Simulation summary

At the r2SCAN+D3(BJ) level, monoclinic Li6H2ClF3 (No. 8) shows a volume of 9.5 Å³/atom.
According to r2SCAN, Cs2PtF6 (Fm-3m) has a volume of 20.4 Å³/atom.
According to SevenNet-l3i5+D3(BJ) (machine-learned potential), orthorhombic Cs2TiI3Cl3 (No. 42) has a volume of 36.1 Å³/atom.
At the PBEsol level, tetragonal ErPtSb (No. 131) shows a volume of 23.9 Å³/atom.
At the SG4 level, tetragonal Hf4NbGa3 (No. 139) shows a volume of 18.1 Å³/atom.
According to rVV10, monoclinic C2H9N4Te4P (No. 9) has a volume of 16.6 Å³/atom.
At the HSE06+D3(BJ) level, cubic TeSe2 (No. 205) shows a volume of 25.3 Å³/atom.
According to PBEsol, orthorhombic HfV3CN2 (No. 44) has a volume of 10.5 Å³/atom.
At the HSE06 level, rhombohedral Mg5Mn2Se3Te4 (No. 160) shows a volume of 30.2 Å³/atom.
At the PET-OMat-S (machine-learned potential) level, orthorhombic Ir3Fe3Pd (No. 63) (P = 9 GPa) shows a volume of 12.5 Å³/atom.
According to PET-OMat-S (machine-learned potential), tetragonal WAg5Zn4 (No. 123) has a volume of 16.2 Å³/atom.
According to mBEEF, hexagonal MgTiTe2 (No. 194) has a volume of 23.6 Å³/atom.
In experiments on unstrained TiPt8 (I4/mmm), the volume is 14.96 Å³/atom (diffraction). According to GFN1-xTB (tight binding), tetragonal TiPt8 (No. 139) (uniaxial strain ε = -1% along [110]) has a volume of 16.8 Å³/atom.
At the HSEsol level, La4Os4AlGa (C2) shows a volume of 21.9 Å³/atom.
According to LAK, rhombohedral InGaN2 (No. 166) has a volume of 11.3 Å³/atom.
According to rigid-ion Morse (force field), orthorhombic SnSiO4 (No. 65) has a volume of 10.1 Å³/atom.
As measured, MnGa2Se4 (I-4) has a volume of 24.76 Å³/atom (diffraction). According to N12, defect chalcopyrite manganese gallium selenide has a volume of 24.4 Å³/atom.
At the r2SCAN level, orthorhombic Pb2Mg6Se4Te3S (No. 42) (-1% (001) biaxial strain) shows a volume of 31.0 Å³/atom.
According to PET-OMAD-S (machine-learned potential), Pb3Hg4STe6 (R3m) has a volume of 37.7 Å³/atom.
When unstrained CdO (Fm-3m) is measured, the volume is 12.95 Å³/atom (diffraction). At the vdW-DF3-opt2 level, cubic cadmium oxide (CdO) (No. 225) (uniaxial strain ε = -4.5% along [001]) shows a volume of 13.1 Å³/atom.
According to MACE-MPA-0 (machine-learned potential), monoclinic As4Al2NSb5 (No. 6) (remark: doubtful: it relaxed to a cell whose proportions differ from the given one's by over 8%) has a volume of 27.2 Å³/atom.
According to r2SCAN, Ca2ZnWO6 (R3) has a volume of 11.9 Å³/atom.
According to CHGNet 0.3.0 (machine-learned potential), cubic Hf4GaO8 (No. 216) has a volume of 15.4 Å³/atom.
Experiment gives La2O2S (P-3m1) a volume of 19.70 Å³/atom (diffraction). At the MACE-MPA-0 (machine-learned potential) level, hexagonal lanthanum oxysulfide shows a volume of 19.9 Å³/atom.
At the r2SCAN+D3(BJ) level, triclinic C8H14O6Te2 (No. 2) shows a volume of 9.4 Å³/atom.
As measured, C8H12N4 (P-1) at ambient pressure has a volume of 9.86 Å³/atom (183 K, diffraction). At the rVV10 level, triclinic C8H12N4 (No. 2) (P = 1 GPa) shows a volume of 8.6 Å³/atom.
At the r2SCAN level, tetragonal Mg3Y4Ag (No. 123) (-0.5% (110) biaxial strain) shows a volume of 26.4 Å³/atom.
At the r2SCAN level, tetragonal Hf2Ir2Co2InGa (No. 115) shows a volume of 15.5 Å³/atom.
At the PET-OMat-S (machine-learned potential) level, monoclinic Hg8SeS3Te4 (No. 5) shows a volume of 32.1 Å³/atom.
At the WC level, NiRhTe (F-43m) shows a volume of 17.4 Å³/atom.
In the lab, FeZn13 (C2/m) shows a volume of 14.66 Å³/atom (293 K, diffraction). According to HSE06, FeZn13 (C2/m) has a volume of 14.5 Å³/atom.
According to r2SCAN, B6As5Sb (Cm) (-1% biaxial strain in the (001) plane) has a volume of 14.2 Å³/atom.